Calculated properties

AlSb (under biaxial strain of +2% in the (111) plane) was studied in r2SCAN+SOC, where its cell volume per atom equals 30 A^3/atom. As measured, unstrained AlSb (F-43m) has a volume of 28.86 Å³/atom (diffraction).